Simulation summary

r²SCAN+rVV10 predicts that MnC6O2N6H8 in C2/m has a formation energy of -0.18 eV/atom. r²SCAN+U gives CaLaCrVO6 in Pc a formation energy of -3.06 eV/atom. r²SCAN gives K2NaGaAs2 in Ibam a formation energy of -0.65 eV/atom. r²SCAN gives NaCaMgAlSi4O12 in C2 a formation energy of -3.10 eV/atom. r²SCAN predicts that Ti2Ni3Be in P6_3/mmc has a formation energy of -0.41 eV/atom. r²SCAN+U gives MgCrV(PO4)2F2 in P-1 a formation energy of -2.75 eV/atom. r²SCAN gives Zr2GeTe in P6_3/mmc a formation energy of -1.02 eV/atom. r²SCAN predicts that MnFeGa in Pnma has a formation energy of -0.16 eV/atom. r²SCAN gives RbNbO3 in R3m (NM calculation) a formation energy of -2.71 eV/atom. r²SCAN gives Li4ZnN2 in Immm a formation energy of -0.44 eV/atom. HSE predicts that Ba2WO5 in P1 has a formation energy of -2.65 eV/atom. r²SCAN+rVV10 gives Cd3In2S6 in R3 a formation energy of -0.75 eV/atom. r²SCAN predicts that Pd3Se8 in R-3 has a formation energy of -0.23 eV/atom. r²SCAN gives GaSbO4 in I4_1md a formation energy of -1.78 eV/atom. r²SCAN predicts that RbLiO in Pnma has a formation energy of -1.52 eV/atom. r²SCAN predicts that WAl6Ge in Pm-3 has a formation energy of -0.08 eV/atom. r²SCAN gives ordered Na0.8Li0.2H in Immm a formation energy of -0.30 eV/atom. GGA-PBEsol gives V2GaN in P63/mmc a formation energy of -0.90 eV/atom. HSE gives HfSbTe in C2/m a formation energy of -0.77 eV/atom. r²SCAN+rVV10 gives ZnAs2 in I41/amd a formation energy of -0.12 eV/atom. Measurements on ZnAs2 (P21/c) find a formation enthalpy of -73.61 kJ/mol (emf of a molten-salt cell). r²SCAN+rVV10 gives CuGa3P2Se2 in P-4m2 a formation energy of -0.53 eV/atom. r²SCAN predicts that ordered Hf1.5Zr0.5C in R-3m has a formation energy of -0.73 eV/atom. r²SCAN gives MnCo in P4/mmm a formation energy of -0.07 eV/atom. r²SCAN gives Co2Ge in Pnma a formation energy of 0.01 eV/atom.